compound, symmetry, experiment, functional, volume [Å³/atom]
ZnVO3, Cmcm, -, r²SCAN, 13.9
PbLuCuS3, Cmcm, -, rev-vdW-DF2, 20.8
AgBi3Te3S2, R3m, -, GGA-PBE, 31.4
LaPdO3, R-3c, LaPdO3 (Pnma): volume 12.86 Å³/atom (diffraction), GGA-PBEsol, 12.6
BiInTe3, R3m, -, r²SCAN+rVV10, 36.1
Ni2GaO4, Fd-3m, -, r²SCAN+U, 9.9
BeCO3, P21/c, -, r²SCAN+rVV10, 9.2
NaNi5O6, C2/m, -, r²SCAN, 9.2
TlSmSe2, R-3m, -, GGA-PBE, 30.7
CdZn2V6O12, C2/c, -, r²SCAN+U, 11.0
ArTl2F6, Fm-3m, -, r²SCAN, 18.1
LiAlO2, C2/m, "LiAlO2 (P41212): volume 10.43 Å³/atom (345 K, diffraction)", r²SCAN, 7.7